Calculated properties

GST124 (GeSb2Te4) (R3m), vanadium replacing Sb (site 2 of 2), 1 out of 8; MN15 (remark: doubtful: the moment doesn't fit the electron count, so bands are partly filled on this k-mesh); calculated maximum bandgap in the neighbourhood of the Fermi energy: 0.463 eV; calculated ε(lowest unoccupied) − ε(highest occupied): 0.000 eV; net spin magnetic moment per cell: 2.5 μB; largest single-site spin moment (m_max): 2.659 μB
Ag2Rb2GeS4 (C2/c), P replacing S (PS) (site 2 of 2), 1 out of 16; HSE12 (remark: doubtful); calculated maximum bandgap in the neighbourhood of the Fermi energy: 1.657 eV
ZrBaSiO5 (C2/c), neutral vacant O site (VO) (site 2 of 3), supercell size: 32 atoms; HSE; calculated maximum bandgap in the neighbourhood of the Fermi energy: 3.248 eV; calculated ε(lowest unoccupied) − ε(highest occupied): 3.248 eV
CdSrCs2Cl6 (Fm-3m); DD-r2SCANH; calculated maximum bandgap in the neighbourhood of the Fermi energy: 7.718 eV; calculated ε(lowest unoccupied) − ε(highest occupied): 7.718 eV
Mg3Se2Te (Cc); HSE; calculated maximum bandgap in the neighbourhood of the Fermi energy: 3.200 eV; calculated ε(lowest unoccupied) − ε(highest occupied): 3.200 eV
ordered Cd0.5Zn0.5Se (C2), neutral vacant Zn site (VZn) (site 1 of 3), supercell size: 36 atoms; HSE (remark: doubtful: a hybrid seldom loses a moment, so this one has probably kept a false state from its start); calculated maximum bandgap in the neighbourhood of the Fermi energy: 1.688 eV; calculated ε(lowest unoccupied) − ε(highest occupied): 0.000 eV; net spin magnetic moment per cell: 0.000 μB; largest single-site spin moment (m_max): 0.000 μB [experiment: undoped Cd0.5Zn0.5Se (alloy, F-43m): band gap 2.1 eV (experimental value quoted from Adachi's 2009 compilation)]
KIBr6 (C2/m); HSE; calculated maximum bandgap in the neighbourhood of the Fermi energy: 2.292 eV; calculated ε(lowest unoccupied) − ε(highest occupied): 2.292 eV
AlInO3 (R3); LDA; calculated maximum bandgap in the neighbourhood of the Fermi energy: 2.616 eV; calculated ε(lowest unoccupied) − ε(highest occupied): 2.616 eV
ScLaGeO5 (C2/c); HSE; calculated maximum bandgap in the neighbourhood of the Fermi energy: 5.720 eV; calculated ε(lowest unoccupied) − ε(highest occupied): 5.720 eV
Hg2CdSeTe2 (Imm2), neutral Te self-interstitial (Te_i), supercell size: 30 atoms; HSE; calculated maximum bandgap in the neighbourhood of the Fermi energy: 0.573 eV; calculated ε(lowest unoccupied) − ε(highest occupied): 0.573 eV
ZrPbSc2O6 (R3), neutral vacant Sc site (VSc) (site 2 of 2), supercell size: 70 atoms; HSE; calculated maximum bandgap in the neighbourhood of the Fermi energy: 2.051 eV; calculated ε(lowest unoccupied) − ε(highest occupied): 1.266 eV; net spin magnetic moment per cell: 1 μB; largest single-site spin moment (m_max): 0.210 μB
magnesium selenite (MgSeO3) (Pnma), P replacing O (PO) (site 2 of 2), 1 out of 24; GW (G0W0 from r2SCAN) (remark: doubtful); calculated maximum bandgap in the neighbourhood of the Fermi energy: 2.372 eV
HgZn3Te4 (R3m); HISS; calculated maximum bandgap in the neighbourhood of the Fermi energy: 1.614 eV; calculated ε(lowest unoccupied) − ε(highest occupied): 1.614 eV
ordered GaP0.25As0.75 (P-4m2), N replacing P (NP), 1 out of 4; HSE; calculated maximum bandgap in the neighbourhood of the Fermi energy: 0.952 eV; calculated ε(lowest unoccupied) − ε(highest occupied): 0.952 eV [experiment: GaP0.25As0.75 (alloy, F-43m): band gap 1.72 eV (film, photoluminescence)]
Zn3Mg4O7 (I4/mmm); HISS; calculated maximum bandgap in the neighbourhood of the Fermi energy: 4.867 eV; calculated ε(lowest unoccupied) − ε(highest occupied): 4.867 eV
BiHgNaF6 (P3), neutral vacant F site (VF) (next to 1 Bi, 8 F, 2 Hg and 1 Na), supercell size: 27 atoms; HSE; calculated maximum bandgap in the neighbourhood of the Fermi energy: 2.655 eV; calculated ε(lowest unoccupied) − ε(highest occupied): 1.346 eV; net spin magnetic moment per cell: 1 μB; largest single-site spin moment (m_max): 0.379 μB
chalcopyrite copper aluminum ditelluride, Pt replacing Cu (PtCu), 1 out of 8; GGA-PBEsol; calculated maximum bandgap in the neighbourhood of the Fermi energy: 0.855 eV; calculated ε(lowest unoccupied) − ε(highest occupied): 0.000 eV [experiment: undoped CuAlTe2 (I-42d): band gap 2.06 eV]
SnGe5Si2 (I-4), Sb substituting for Sn, 1 in 5; r²SCAN; calculated maximum bandgap in the neighbourhood of the Fermi energy: 0.476 eV; calculated ε(lowest unoccupied) − ε(highest occupied): 0.000 eV
AlWO4 (C2/m), Ta replacing Al (TaAl), Ta doping level: 16.7%; DD-r2SCANH; calculated maximum bandgap in the neighbourhood of the Fermi energy: 1.909 eV; calculated ε(lowest unoccupied) − ε(highest occupied): 0.000 eV
sodium orthothioborate (Na3BS3) (C2/c), neutral vacant B site (VB), supercell size: 28 atoms; HSE (remark: doubtful: the run may have ended in a false, metastable or unconverged electronic or spin state); calculated maximum bandgap in the neighbourhood of the Fermi energy: 1.624 eV; net spin magnetic moment per cell: 0.000 μB; largest single-site spin moment (m_max): 0.000 μB
Ag2ZnSiS4 (Pc); M06-2X; calculated maximum bandgap in the neighbourhood of the Fermi energy: 5.571 eV; calculated ε(lowest unoccupied) − ε(highest occupied): 5.571 eV [experiment: optical gap 3.28 eV]
ZrS2Br2, neutral antisite S on the Br sublattice (SBr) in a sheet, supercell size: 30 atoms; r²SCAN; calculated maximum bandgap in the neighbourhood of the Fermi energy: 1.255 eV; calculated ε(lowest unoccupied) − ε(highest occupied): 0.525 eV
spinel cobalt(II,III) oxide; HSE; calculated maximum bandgap in the neighbourhood of the Fermi energy: 3.157 eV; calculated ε(lowest unoccupied) − ε(highest occupied): 3.157 eV; largest single-site spin moment (m_max): 2.524 μB [experiment: ordered moment 3.4 μB (spinel, for Co, neutron diffraction)]
Ba3Sc2WO9 (P-3m1); DSH; calculated maximum bandgap in the neighbourhood of the Fermi energy: 4.909 eV; calculated ε(lowest unoccupied) − ε(highest occupied): 4.909 eV
Rb2AcLaS4 (P2/m); optB88-vdW; calculated maximum bandgap in the neighbourhood of the Fermi energy: 2.695 eV; calculated ε(lowest unoccupied) − ε(highest occupied): 2.695 eV
ZnHg2MgS4 (R3m); HSE; calculated maximum bandgap in the neighbourhood of the Fermi energy: 1.564 eV; calculated ε(lowest unoccupied) − ε(highest occupied): 1.564 eV
Al3In3N5P (Cm), neutral vacant Al site (VAl) (site 2 of 3), supercell size: 36 atoms; LDA; calculated maximum bandgap in the neighbourhood of the Fermi energy: 0.807 eV; calculated ε(lowest unoccupied) − ε(highest occupied): 0.000 eV
Ti5Pt5Ge2Si3 (Imm2), neutral Ge-on-Si antisite (site 2 of 2), 30-atom cell; HSE; calculated maximum bandgap in the neighbourhood of the Fermi energy: 1.664 eV; calculated ε(lowest unoccupied) − ε(highest occupied): 1.664 eV
Al4SnO7 (Pmn2_1), Se replacing O (SeO) (site 4 of 4), 1 out of 28; GGA-PBEsol; calculated maximum bandgap in the neighbourhood of the Fermi energy: 3.285 eV; calculated ε(lowest unoccupied) − ε(highest occupied): 3.285 eV
ordered Cd0.5Zn0.5I2 (P-4m2); DD-PBE0; calculated maximum bandgap in the neighbourhood of the Fermi energy: 3.860 eV; calculated ε(lowest unoccupied) − ε(highest occupied): 3.860 eV
Al2GaIn4As7 (P1), neutral antisite Al on the As sublattice (AlAs) (site 7 of 7), supercell size: 28 atoms; HSE; calculated maximum bandgap in the neighbourhood of the Fermi energy: 0.580 eV; calculated ε(lowest unoccupied) − ε(highest occupied): 0.000 eV; net spin magnetic moment per cell: 0.000 μB; largest single-site spin moment (m_max): 0.000 μB
CdFrCl3 (Pm-3m), Zn replacing Cd (ZnCd), 1 out of 8; HSEsol; calculated maximum bandgap in the neighbourhood of the Fermi energy: 2.893 eV; calculated ε(lowest unoccupied) − ε(highest occupied): 2.893 eV